First-principles data

## FeSe2 (Pa-3), temperature: 300
DFT (r2SCAN) results
lattice thermal conductivity along [001] at 300 K obtained by solving the BTE with r2SCAN force constants: 19.60 W/mK
r2SCAN isotope effect P = (κ_pure − κ_nat)/κ_nat on the lattice thermal conductivity at 300 K: 20.5 %
lab value: FeSe2 (Pnnm): thermal conductivity 7.96 W/(m K) (polycrystal, 99.7% dense, 300 K, less the electrons' part, laser flash)

## HfTi3O8 (P-4m2), (201) face
r2SCAN+rVV10 results
E_surf: 1.06 J/m2